Computed values

In the lab, SnS (Pnma) shows a volume of 24.19 Å³/atom (diffraction). With r2SCAN+rVV10, we obtain for orthorhombic SnS in Cmc2₁ a volume of 24.7 Å³/atom.
With HSE06, we obtain for cubic perovskite BaRuO₃ (remark: doubtful) a lowest optical phonon at the zone centre (negative if imaginary) of 144.9 cm⁻¹.
Calculations on tetragonal LaCuAl₃ in I4mm with r2SCAN yield a density of states within about 0.2 eV of the Fermi level of 0.266 states/eV per atom, a Drude plasma energy (mean over directions) of 4.321 eV, a Drude plasma energy (in the basal plane) of 4.554 eV, a Drude plasma energy (along c) of 3.812 eV, a resistivity times mean free path, ρλ (mean over directions) of 20.54 10⁻¹⁶ Ω m² and a resistivity times mean free path, ρλ (in the basal plane) of 18.85 10⁻¹⁶ Ω m².
With PBEsol, we obtain for monoclinic YAgSe₂ in P2/m (fixed YAgS₂ cell) (remark: without LO-TO splitting) a top optical phonon of 259 cm-1.
Calculations on Ni5Al3 in Cmmm (+3% biaxial strain in the (010) plane, other dimensions held) with PBEsol yield a lowest optical phonon at the zone centre (negative if imaginary) of 112.2 cm⁻¹.
With vdW-DF2, we obtain for orthorhombic AcAg₂BSe₄ in I222 an energy of formation of -0.72 eV/atom.
In experiments on GaS (P63/mmc), the volume is 21.57 Å³/atom (diffraction). With r2SCAN, we obtain for orthorhombic GaS in Pnnm a volume of 22.8 Å³/atom.
Calculations on triclinic Zr₈TaW in P1̄ with rev-vdW-DF2 yield a density of states within about 0.4 eV of the Fermi level of 1.381 states/eV per atom.
With PBEsol, we obtain for antiperovskite Mg₃NSb a mean lattice thermal conductivity at 300 K of 8.350 W/(m K) and a mean lattice thermal conductivity at 300 K with a single isotope of each element of 8.569 W/(m K).
Calculations on hexagonal Ti₆Al₂C in P6̄2m with PBEsol yield a density of states within about 0.2 eV of the Fermi level of 0.730 states/eV per atom, a shear modulus (Hill average) of 96.32 GPa, a Young's modulus (Hill average) of 235.4 GPa, an elastic constant C11 of 256.1 GPa, an elastic constant C12 of 74.69 GPa and an elastic constant C13 of 90.58 GPa.
Calculations on monoclinic Ca₃SnPb₂Te₆ in C2/m with LDA yield an energy of formation of -1.04 eV/atom.
Calculations on GeSi3 in I-42d with HSE06 yield an energy of formation of 0.01 eV/atom.